At the r2SCANh level, ordered Sn₀.₇₅Si₀.₂₅O₂ in Cmmm shows a computed min. direct gap of 2.983 eV.

At the hybrid DFT (HSE06) level, Fr2Tl2I3Br in Pm (+1% uniaxial strain along [001]) shows a computed min. direct gap of 3.842 eV.

According to CAM-B3LYP+SOC, TiGeN₂O in Cc has a computed min. direct gap of 7.129 eV.

According to hybrid DFT (HSE06), KHCl₂ in C2/c has a computed min. direct gap of 6.977 eV.

According to MS0, ScGaCO in P6₃mc (keeping the ScAlCO lattice) has a computed min. direct gap of 2.812 eV.

At the hybrid DFT (HSE06) level, Ag₂ScF₅ in Immm (at a pressure of 6 GPa) shows a computed min. direct gap of 3.494 eV.

Measurements on unstrained Sb2SeTe2 (R-3m) find a band gap of 0.34 eV (296 K, optical transmission). According to sX-LDA, tetradymite-type Sb₂SeTe₂ ([11̄00], [0001] shear strain component = +2.25%) (remark: doubtful: the gap is so narrow that the bands may be crossed or inverted) has a computed min. direct gap of 0.035 eV.

At the WC level, delafossite copper indium oxide ([0001], [11̄00] shear strain component = +2.4%) shows a computed min. direct gap of 0.597 eV.

According to DFT (r2SCAN), Ga₃B₄P₇ in I4̄m2 (at a pressure of 3 GPa) has a computed min. direct gap of 0.580 eV.

According to SCAN+rVV10, ZnTiN₂ (zinc titanium nitride) in I4̄2d has a computed min. direct gap of 2.840 eV.

Measurements on unstrained WS2 (3R, R3m) find a smallest direct gap of 2.06 eV (77 K, A exciton transition energy, exciton binding not added). According to DFT (PBEsol), 3R-tungsten disulfide ([112̄0], [0001] shear strain component = +2.25%) has a computed min. direct gap of 1.911 eV.

According to GFN1-xTB (tight binding), ordered WS₀.₇₅Se₁.₂₅ in P3m1 (-1.2% biaxial strain parallel to (0001)) (remark: doubtful: it relaxed to a cell whose proportions differ from the given one's by over 8%) has a computed min. direct gap of 0.919 eV.

At the hybrid DFT (HSE06) level, ordered In₀.₅Ga₀.₂₅Al₀.₂₅As₀.₇₅P₀.₂₅ in Cm (+2% biaxial strain parallel to (001)) shows a computed min. direct gap of 1.117 eV, a total energy per atom referenced to zero strain of 7.380 meV atom⁻¹ and an average in-plane stress (tensile positive) of 2.331 GPa.

According to LAK, Cs₂HgPbS₄ in C2 has a computed min. direct gap of 1.650 eV.

At the hybrid DFT (HSE06) level, Sn₃MgO₄ in Amm2 ([010], [100] shear strain component = +3%) shows a computed min. direct gap of 2.943 eV.

According to hybrid DFT (HSE06), Lu₂CrO₆ in I4̄2m (keeping the Lu₂MoO₆ lattice) has a computed min. direct gap of 3.971 eV.

According to PBEsol+D3(BJ), CsLiTe in P4/nmm has a computed min. direct gap of 2.339 eV.

At the HISS+SOC level, ordered AgGaS₀.₅Te₁.₅ in C2 (at a pressure of 4.5 GPa) shows a computed min. direct gap of 1.957 eV.

According to DFT (PBEsol), Ba₃SeTe₂ in P3̄m1 has a computed min. direct gap of 1.808 eV.

According to SCAN, Sc2InAlN4 in P4mm (+2.25% biaxial strain in the (001) plane) has a computed min. direct gap of 0.873 eV.

According to DFT (r2SCAN), AlSiP in R3m has a computed min. direct gap of 2.263 eV.

According to HSE03, Rb₂PdH₆ in Fm3̄m has a computed min. direct gap of 4.276 eV.

In the lab, unstrained BeO (P63mc) shows a band gap of 10.4 eV. According to hybrid DFT (HSE06), BeO (beryllium oxide) in F4̄3m (-3% biaxial strain parallel to (001)) has a computed min. direct gap of 9.789 eV.

When unstrained Ga2S3 (Cc) is measured, the band gap is 2.8 eV. According to hybrid DFT (HSE06), Ga₂S₃ (gallium(III) sulfide) in Imm2 ((001) biaxial strain, ε∥ = +1%, ε⊥ = 0) has a computed min. direct gap of 2.723 eV.